First-principles data

Within LDA, HfWO4 in I-4m2 is found to have a computed energy band gap of 0.0 eV.

fcc Ar in Fm-3m, No. 225 was studied in LDA, where its computed energy band gap equals 8.4 eV. As measured, Ar (Fm-3m) has a band gap of 14.2 eV (exciton series limit in absorption and reflection).

Within WC, sodium copper tin chloride (Na₂CuSnCl₆) in R3, No. 146 (under an applied pressure of 2 GPa) is found to have a computed energy band gap of 0.0 eV.

Within HSE06, ZrPt₆Ag intermetallic in P4/mmm, No. 123 (biaxially strained by -1.2% in the (001) plane) is found to have a computed energy band gap of 0.0 eV.

Within LDA (VWN), Pd₂Zn₃ intermetallic in P-3m1, No. 164 (biaxially strained by +2% in the (0001) plane) is found to have a computed energy band gap of 0.0 eV.

MgHfPtZn intermetallic in P4₂/mmc, No. 131 was studied in HSEsol+SOC, where its computed energy band gap equals 0.0 eV.

Within PBEsol+DMFT, TiGa₇ intermetallic in Fm-3m, No. 225 is found to have a computed energy band gap of 0.0 eV.

cerium iridium cobalt silicide (CeIrCoSi₂) in I-4m2, No. 119 was studied in PBEsol, where its computed energy band gap equals 0.0 eV.

TeF6 in Im-3m (at 6 GPa) was studied in RS-DDH, where its computed energy band gap equals 10.7 eV.

Within HSE06, MnFe₅Tl₄ intermetallic in P4/mmm, No. 123 (remark: doubtful: the cell isn't fully relaxed) is found to have a computed energy band gap of 0.0 eV.

Within rev-vdW-DF2, Bi4STe5 in Cm is found to have a computed energy band gap of 0.3 eV.

Within HISS, Th3P4-type Hf₃N₄ (ε = +2.4% along [111], all other strain components zero) is found to have a computed energy band gap of 2.5 eV. In the lab, unstrained Hf3N4 (I-43d) shows a band gap of 2.05 eV (soft X-ray absorption and emission spectroscopy).